First-principles data

## monoclinic Ag2Mo2O7 in P21/c
r²SCAN results
B_0: 66 GPa

## β-Ga₂O₃, start: r²SCAN
G0W0 from r²SCAN results
smallest vertical quasi-particle gap at the G₀W₀ level with an r²SCAN reference: 4.87 eV
ΔE_g (direct minus fundamental, G0W0 from r²SCAN): 0.09 eV
observed: smallest direct gap 4.9 eV (β, ARPES)

## Mg3Au6Zn in P21/m, (10-2) surface
r²SCAN results
work function φ: 4.31 eV

## (100) CsAuSnS₃ surface in P4/mcc
r²SCAN+rVV10 results
surface energy: 0.23 J/m2

## V5GaC2 in Immm
r²SCANh results
computed E_gap: 0.00 eV

## Y₄C₅ in Pbam, boron dissolved at low concentration
PBEsol results
enthalpy of solution of B substituting for C: -0.31 eV
enthalpy of solution of B substituting for C at the solubility limit: 0.72 eV
B_C defect relaxation volume ΔV_rel: 3.6 Å3

## (105) CaSc₄Au₅ surface in P4/mmm
r²SCAN results
surface energy: 1.13 J/m2

## (401) Ba₃Cu₄Sb₄ surface in C2/m
r²SCAN results
surface energy: 0.60 J/m2

## Li2FeI4 in Pnma
r²SCAN+rVV10 results
V/N: 31.2 Å³ per atom

## K₁₆ZrSi₇Se₈S₁₆ in Cm
r²SCAN+rVV10 results
volumetric mass density: 2.51 g/cm3
signed distance to the hull of all other phases (positive above): 19 meV atom⁻¹
cohesive energy (E_coh): 3.89 eV atom⁻¹

## Rh₂Ga in Pnma
r²SCAN results
energy cost of the most favourable interchange of two atoms of different species: 1.41 eV

## TlAs₃O₈ in P3̄
HSE06 results
computed smallest valence-to-conduction band separation at the same k-point: 4.94 eV
volumetric mass density: 5.08 g/cm3
signed distance to the hull of all other phases (positive above): -2 meV atom⁻¹

## In₄Se₃ in Pnnm, spin-restricted
r²SCAN+rVV10 results
V/N: 27.7 Å³ per atom

## Gd₃AlO₆ in Cmc2₁
r²SCAN results
volumetric mass density: 7.24 g/cm3
signed distance to the hull of all other phases (positive above): 12 meV atom⁻¹
cohesive energy (E_coh): 6.91 eV atom⁻¹

## C2H2N6 in P21/c
r²SCAN+rVV10 results
V/N: 9.3 Å³ per atom
observed: volume 9.93 Å³/atom (298 K, diffraction)

## Zr₃TiCu₂ in P4mm
r²SCAN results
volumetric mass density: 6.80 g/cm3
signed distance to the hull of all other phases (positive above): 15 meV atom⁻¹
cohesive energy (E_coh): 5.03 eV atom⁻¹
electronic DOS g(E_F): 0.54 per eV per atom

## PrZrO2N in P21/c
HSE06 results
remark: without spin-orbit coupling
HSE06 conduction-band complexity factor: 1.1
HSE06 electron effective mass along the lightest direction: 0.44 m_0
HSE06 electron effective mass along the heaviest direction: 1.51 m_0
smallest HSE06 direct gap between the first and second conduction bands near the band edge: 0.11 eV
assured electron complexity factor (HSE06): 1.1
assured HSE06 electron DOS effective mass: 0.79 m_0

## Ga₂₄Ge₅SiO₄₈ in P2/m
r²SCANh results
computed band gap including spin-orbit coupling: 4.11 eV
volumetric mass density: 5.65 g/cm3
signed distance to the hull of all other phases (positive above): 12 meV atom⁻¹

## BiSbSeBr in R3̄m
the study of doping limits (r²SCAN+rVV10, against HSE06's band edges) results
VBM-referenced Fermi energy at the hole-doping limit: -0.22 eV

## (110) Ca₂PbN₂ surface in P4₂/mbc
r²SCAN results
surface energy: 0.59 J/m2

## Fe3B2 in P4/mbm, (201) surface
r²SCAN results
work function φ: 5.01 eV

## SrY₂O₄ in Pnma, Na on the Sr site (NaSr)
the study of a defect (r²SCAN, against HSE06's band edges, with one trapped carrier's self-interaction removed) results
ΔH_f of the defect at E_F = E_VBM + E_g/2 in its most favorable growth limit: -0.31 eV

## (100) Hf₃PSe₃ surface in I4₁32
r²SCAN+rVV10 results
work function φ: 4.07 eV

## Ni₂CoTi₃(PO₄)₆ in R3
r²SCAN+U results
remark: the magnetic order is undecided
net magnetization: 0.03 Bohr magnetons per atom

## Ga₂SiSe in Pna2₁
r²SCAN results
V/N: 23.2 Å³ per atom

## Ag₈Mg₃Ga₄IrF₂₈ in Pm
r²SCAN results
V/N: 13.0 Å³ per atom

## Sr₃SmRhO₆ in R3̄c
r²SCAN results
volumetric mass density: 6.38 g/cm3
signed distance to the hull of all other phases (positive above): -42 meV atom⁻¹

## Cu₂Sn in P4/nmm, compare: elements
RPBE results
V_0 (RPBE): 16.89 Å³ per atom
formation energy computed using the RPBE functional: 0.021 eV atom⁻¹

## Mg₂Ir₅GaB₂ in P4/mbm
r²SCAN results
volumetric mass density: 14.15 g/cm3
signed distance to the hull of all other phases (positive above): -88 meV atom⁻¹
cohesive energy (E_coh): 6.01 eV atom⁻¹
electronic DOS g(E_F): 0.22 per eV per atom

## (202̄1) LuPt₂Cu₃ surface in P6/mmm
r²SCAN+rVV10 results
surface energy: 1.98 J/m2

## Ni₂RhB in Cmcm
r²SCAN results
B_0: 253 GPa

## Li18AgTa17O36 in Amm2
r²SCAN results
E_f: -2.51 eV atom⁻¹